DFT results

GaCd2CuTe4 [I-42m, tetragonal] by PET-MAD-S 1.6 (machine-learned potential) => shear modulus (VRH average) 17.78 GPa, aggregate Young's modulus Y (VRH) 47.02 GPa, elastic constant C11 57.67 GPa, elastic constant C12 35.37 GPa, elastic constant C13 37.46 GPa, elastic constant C33 60.28 GPa
stannic oxide [Pbca, orthorhombic] by PBEsol => shear modulus (VRH average) 71.63 GPa, aggregate Young's modulus Y (VRH) 187.9 GPa, Poisson's ratio (Voigt–Reuss–Hill average) 0.311, longitudinal acoustic velocity (polycrystalline average) 6.327 km/s, transverse acoustic velocity v_T in polycrystalline form 3.312 km/s, Debye temperature from elastic constants 471.8 K [measured: SnO2 (P42/mnm): Young's modulus = 230 GPa (typical, dense ceramic), Poisson's ratio = 0.29 (single crystal, Voigt-Reuss-Hill average of ultrasonic elastic constants), longitudinal speed of sound = 6.91 km/s (polycrystal, ultrasonic), transverse speed of sound = 3.81 km/s; SnO2 (cassiterite (rutile structure), P42/mnm): shear modulus = 101.8 GPa (298 K, isotropic average); SnO2 (rutile, P42/mnm): Debye temperature = 554.8 K (298 K, from elastic constants, Hill average of measured single-crystal constants)]
NiCo4RuAl4 [P4/mmm, tetragonal] by PET-OMat-S (machine-learned potential) => shear modulus (VRH average) 94.43 GPa, aggregate Young's modulus Y (VRH) 240.5 GPa, elastic constant C11 243.9 GPa, elastic constant C12 139.8 GPa, elastic constant C13 137.7 GPa, elastic constant C33 274.0 GPa
Ta3HfBe8 [Fmmm, orthorhombic] by PET-MAD-S 1.6 (machine-learned potential) => shear modulus (VRH average) 121.1 GPa, aggregate Young's modulus Y (VRH) 285.5 GPa, Poisson's ratio (Voigt–Reuss–Hill average) 0.179, longitudinal acoustic velocity (polycrystalline average) 5.716 km/s, transverse acoustic velocity v_T in polycrystalline form 3.576 km/s, Debye temperature from elastic constants 518.1 K
Ni6TiGe6 [P6/mmm, hexagonal] by MACE-MPA-0 (machine-learned potential) => shear modulus (VRH average) 74.86 GPa, aggregate Young's modulus Y (VRH) 194.2 GPa, elastic constant C11 241.3 GPa, elastic constant C12 105.9 GPa, elastic constant C13 100.7 GPa, elastic constant C33 353.6 GPa
ZnNi5 [Cmmm] by PBEsol => shear modulus (VRH average) 90.84 GPa, aggregate Young's modulus Y (VRH) 238.2 GPa, Poisson's ratio (Voigt–Reuss–Hill average) 0.311, longitudinal acoustic velocity (polycrystalline average) 5.973 km/s, transverse acoustic velocity v_T in polycrystalline form 3.128 km/s, Debye temperature from elastic constants 472.8 K
Ru5Ti3 [P4/mmm, tetragonal] by PET-OMat-S (machine-learned potential) => shear modulus (VRH average) 89.76 GPa, aggregate Young's modulus Y (VRH) 236.3 GPa, elastic constant C11 346.3 GPa, elastic constant C12 148.2 GPa, elastic constant C13 151.8 GPa, elastic constant C33 331.9 GPa
gamma-lead tetragermanate by PBEsol => shear modulus (VRH average) 44.14 GPa, aggregate Young's modulus Y (VRH) 117.2 GPa, Poisson's ratio (Voigt–Reuss–Hill average) 0.328, longitudinal acoustic velocity (polycrystalline average) 5.378 km/s, transverse acoustic velocity v_T in polycrystalline form 2.719 km/s
Cu2Mg2Ba3Sb4 [P-3m1, trigonal] by PBEsol => shear modulus (VRH average) 29.32 GPa, aggregate Young's modulus Y (VRH) 72.29 GPa, elastic constant C11 90.00 GPa, elastic constant C12 29.46 GPa, elastic constant C13 25.53 GPa
AuPtTaMg [I-4m2, tetragonal] by PET-OMat-S (machine-learned potential) => shear modulus (VRH average) 50.61 GPa, aggregate Young's modulus Y (VRH) 133.7 GPa, largest normal-mode wavenumber at the simulation cell's Brillouin-zone center 330.6 cm^-1, total-energy difference E − E(ordered P4mm) 7.565 meV atom⁻¹, Poisson's ratio (Voigt–Reuss–Hill average) 0.321, longitudinal acoustic velocity (polycrystalline average) 3.627 km/s
MgSe [P63/mmc] by r2SCAN+rVV10 => shear modulus (VRH average) 17.97 GPa, aggregate Young's modulus Y (VRH) 48.62 GPa, Poisson's ratio (Voigt–Reuss–Hill average) 0.353
Al4Cu2Ru [Cmmm, orthorhombic] by MACE-MPA-0 (machine-learned potential) => shear modulus (VRH average) 76.47 GPa, aggregate Young's modulus Y (VRH) 194.2 GPa, Poisson's ratio (Voigt–Reuss–Hill average) 0.270, longitudinal acoustic velocity (polycrystalline average) 6.662 km/s, transverse acoustic velocity v_T in polycrystalline form 3.741 km/s, Debye temperature from elastic constants 507.2 K
FeCo3Pt3 [R3m] by EAM (force field) => shear modulus (VRH average) 58.96 GPa, aggregate Young's modulus Y (VRH) 161.4 GPa, elastic constant C11 315.5 GPa, elastic constant C12 172.8 GPa, elastic constant C13 142.9 GPa, elastic constant C33 306.3 GPa
BaSb3 [P2_1/c, monoclinic] by SevenNet-0 (machine-learned potential) => shear modulus (VRH average) 5.72 GPa, aggregate Young's modulus Y (VRH) 15.91 GPa, Poisson's ratio (Voigt–Reuss–Hill average) 0.390, longitudinal acoustic velocity (polycrystalline average) 2.320 km/s, transverse acoustic velocity v_T in polycrystalline form 0.985 km/s, Debye temperature from elastic constants 101.0 K
Ni4RuTa [F-43m, cubic] by SevenNet-0 (machine-learned potential) => shear modulus (VRH average) 67.84 GPa, aggregate Young's modulus Y (VRH) 185.0 GPa, elastic constant C11 290.9 GPa, elastic constant C12 194.3 GPa, elastic constant C44 85.14 GPa, Poisson's ratio (Voigt–Reuss–Hill average) 0.364
SrSnV2O8 [P-3m1] by PET-MAD-S 1.6+D3(BJ) (machine-learned potential) => shear modulus (VRH average) 22.56 GPa, aggregate Young's modulus Y (VRH) 61.59 GPa, Poisson's ratio (Voigt–Reuss–Hill average) 0.365, longitudinal acoustic velocity (polycrystalline average) 5.186 km/s, transverse acoustic velocity v_T in polycrystalline form 2.389 km/s, Debye temperature from elastic constants 323.0 K
CdBe4SSe4 [R3m] by PET-OMat-S (machine-learned potential) => shear modulus (VRH average) 37.98 GPa, aggregate Young's modulus Y (VRH) 95.42 GPa, elastic constant C11 114.2 GPa, elastic constant C12 34.14 GPa, elastic constant C13 34.79 GPa, elastic constant C33 157.2 GPa
GaBP2 [R3m, rhombohedral], fixed GaBAs2 cell by PBEsol => shear modulus (VRH average) 62.10 GPa, aggregate Young's modulus Y (VRH) 137.3 GPa, elastic constant C11 135.9 GPa, elastic constant C12 20.61 GPa, elastic constant C13 8.98 GPa
LaCo2SiN [Cmcm] by MACE-MPA-0 (machine-learned potential) => shear modulus (VRH average) 63.70 GPa, aggregate Young's modulus Y (VRH) 164.4 GPa, Poisson's ratio (Voigt–Reuss–Hill average) 0.290, longitudinal acoustic velocity (polycrystalline average) 5.448 km/s, transverse acoustic velocity v_T in polycrystalline form 2.961 km/s, Debye temperature from elastic constants 411.4 K
Al2Ga2In2SbN5 [C2, monoclinic] by PET-MAD-S 1.6 (machine-learned potential) => shear modulus (VRH average) 56.46 GPa, aggregate Young's modulus Y (VRH) 148.1 GPa, Poisson's ratio (Voigt–Reuss–Hill average) 0.311, longitudinal acoustic velocity (polycrystalline average) 5.954 km/s, transverse acoustic velocity v_T in polycrystalline form 3.118 km/s, Debye temperature from elastic constants 424.4 K
AlKSe2 [I4/mcm, tetragonal] by r2SCAN => shear modulus (VRH average) 18.78 GPa, aggregate Young's modulus Y (VRH) 46.10 GPa, elastic constant C11 46.60 GPa, elastic constant C12 15.31 GPa, elastic constant C13 10.76 GPa
MgMoF6 [Fm-3m] by MACE-MPA-0 (machine-learned potential) => shear modulus (VRH average) 28.90 GPa, aggregate Young's modulus Y (VRH) 75.91 GPa, elastic constant C11 155.7 GPa, elastic constant C12 23.74 GPa, elastic constant C44 15.38 GPa, Poisson's ratio (Voigt–Reuss–Hill average) 0.313
CuCo2NbTi [P4_2/mnm, tetragonal] by PET-OMat-S (machine-learned potential) => shear modulus (VRH average) 54.39 GPa, aggregate Young's modulus Y (VRH) 147.2 GPa, largest normal-mode wavenumber at the simulation cell's Brillouin-zone center 291.9 cm^-1, total-energy difference E − E(ordered Pmc21) -3.394 meV atom⁻¹, Poisson's ratio (Voigt–Reuss–Hill average) 0.354, longitudinal acoustic velocity (polycrystalline average) 5.564 km/s
Pb2BeSnTe4 [P2/m] by SevenNet-l3i5 (machine-learned potential) => shear modulus (VRH average) 13.13 GPa, aggregate Young's modulus Y (VRH) 35.19 GPa, Poisson's ratio (Voigt–Reuss–Hill average) 0.340, longitudinal acoustic velocity (polycrystalline average) 2.769 km/s, transverse acoustic velocity v_T in polycrystalline form 1.364 km/s, Debye temperature from elastic constants 145.2 K